Computed values

formula; space group; system; method; remark; result; lab value
AlGa4AsSb4; Cm, monoclinic; -; PET-OMat-S+D3(BJ) (machine-learned potential); -; V/N 27.6 Å^3/atom; -
Ba2Au5As3; P-4m2; neutral Au-on-Ba antisite, 30-atom cell; r²SCAN; -; "mean radial shift ⟨Δr⟩ of the defect's first neighbours (negative if inward) -0.132 Å; maximum atomic displacement in the host lattice 1.382 Å"; -
SnPt3S3Se5; Pm; neutral Pt vacancy (next to 1 S and 5 Se), 24-atom cell, from the pure elements; rev-vdW-DF2; doubtful: it includes the strain energy of another functional's geometry; E_form 3.18 eV; -
α-Sr2VO4; I4/mmm; Cu substituting for V, 1 in 5; r²SCAN; -; "electronic density of states near the Fermi level (within about 0.4 eV) 0.193 states/eV per atom; spin polarisation of the electronic states near the Fermi level 74.41 %; net μ_spin per cell 3 Bohr magnetons; largest local magnetic moment (spin contribution) 0.658 Bohr magnetons"; -
ZnAs2; P21/c, monoclinic; (001) facet, film thickness 7.8 Å; HSE; -; calculated VBM–CBM gap 1.37 eV; bulk ZnAs2 (P21/c): band gap 0.92 eV
Ti3TaNb2Ru6; P-3m1; -; SevenNet-l3i5 (machine-learned potential); -; lowest zone-centre optic mode frequency (negative when imaginary) -82.81 cm^-1; -
CrNa3O4; I-42m, tetragonal; (100) facet, film thickness 12.5 Å; GGA-PBEsol; -; calculated VBM–CBM gap 0.00 eV; -
ordered Mg2In2.5Ga0.5; -; (001) thin film, ≈14-Å-thick layer with the outermost In substituted by Pb, indices in the ordered crystal's lattice basis; HSE; -; electronic density of states near the Fermi level (within about 0.2 eV) 0.375 states/eV per atom; -
SnAg3Y3Se8; R-3m, rhombohedral; neutral yttrium-site vacancy (V_Y), 30-atom cell, μ_i = μ_i(pure element); GAM; doubtful: it includes the strain energy of another functional's geometry; E_form 5.02 eV; -
BaAg; Pnma; (010) surface, 9.7 Å film; SOGGA; -; work function 2.49 eV; -
SrCa2O3; P-3m1; -; r²SCAN; -; calculated VBM–CBM gap 3.92 eV; -
RhVSb; F-43m, cubic; (110) facet, film thickness 8.5 Å; DFT-LDA; -; total magnetic moment per atom 0.32 μB per atom; -
B5P2AsSb2; C2, monoclinic; -; r²SCAN; -; "cell length a 10.86 Å; cell parameter along the b axis 4.866 Å; cell length c 7.677 Å"; -
stannite-type SnHgCu2S4; -; -; HSE; -; "calculated largest energy gap near the Fermi level 0.731 eV; calculated E_LUMO − E_HOMO 0.731 eV"; band gap 0.83 eV (powder, UV/Vis/NIR diffuse reflectance)
ReCsCl6; R-3, rhombohedral; -; GGA-PBEsol; -; total magnetic moment per atom 0.25 μB per atom; -
Pt2ScSi2; P4/nmm, tetragonal; (100) facet, film thickness 9.7 Å; r²SCAN; -; electronic density of states near the Fermi level (within about 0.2 eV) 0.549 states/eV per atom; -
TlCsBr4; P212121, orthorhombic; -; BEEF-vdW; -; "calculated largest energy gap near the Fermi level 3.082 eV; calculated E_LUMO − E_HOMO 2.009 eV"; -
TiHfSe3Te; P21/m, monoclinic; -; r²SCAN+D3(BJ); -; electronic density of states near the Fermi level (within about 0.4 eV) 0.319 states/eV per atom; -
CoPd; P-3m1; (10-10) surface, 9.1 Å film; WC; -; "electronic density of states near the Fermi level (within about 0.2 eV) 1.346 states/eV per atom; spin polarisation of the electronic states near the Fermi level -58.38 %; largest local magnetic moment (spin contribution) 1.949 Bohr magnetons"; -
BaMgAgGe2; I-4m2; -; HSE; -; calculated VBM–CBM gap 0.00 eV; -
V3Te2; I4/mmm; -; rVV10; -; electronic density of states near the Fermi level (within about 0.4 eV) 0.756 states/eV per atom; -
Al3B2As5; Cm, monoclinic; -; HSE12s; -; "calculated largest energy gap near the Fermi level 1.375 eV; calculated E_LUMO − E_HOMO 1.375 eV"; -
SrLaAuIn; F-43m; neutral In vacancy, 32-atom cell; r²SCAN; -; electronic density of states near the Fermi level (within about 0.4 eV) 0.601 states/eV per atom; -
LaYNi4Ga2; P-6m2; neutral Ga interstitial, 32-atom cell; HSEsol; -; electronic density of states near the Fermi level (within about 0.4 eV) 0.485 states/eV per atom; -
Sc2SbS; R3m; (11-20) surface, 3.7 Å film; PET-OMAD-S (machine-learned potential); -; specific surface energy 0.93 J/m²; -
AuMg2Ba; Cmcm, orthorhombic; -; PET-OMAD-S (machine-learned potential); -; V/N 27.2 Å^3/atom; -
InGa2TeSe2; P1; I substituting for Se (site 4 of 4), 1 in 12; rVV10; doubtful; ΔE_sub 0.60 eV; -
Sr5O4; I4/m; (001) surface, 10.4 Å film; r²SCAN; -; EA 1.82 eV; -
Al2ZrSc9; P4/mmm, tetragonal; aluminum-site germanium (Ge_Al), 1/4 substitution; DFT-LDA; -; electronic density of states near the Fermi level (within about 0.4 eV) 1.362 states/eV per atom; -
Mn3TaTi2; P4/mmm, tetragonal; (101) facet, film thickness 11.3 Å; r²SCAN; doubtful; electronic density of states near the Fermi level (within about 0.2 eV) 0.995 states/eV per atom; -
ordered W0.5Mo0.5; -; (100) thin film, ca. 8 Å thick; DFT-LDA; -; electronic density of states near the Fermi level (within about 0.2 eV) 1.099 states/eV per atom; -
RhRuCaC2; I-4m2, tetragonal; ruthenium-site palladium (Pd_Ru), 1/5 substitution; DFT-LDA; -; electronic density of states near the Fermi level (within about 0.4 eV) 0.307 states/eV per atom; -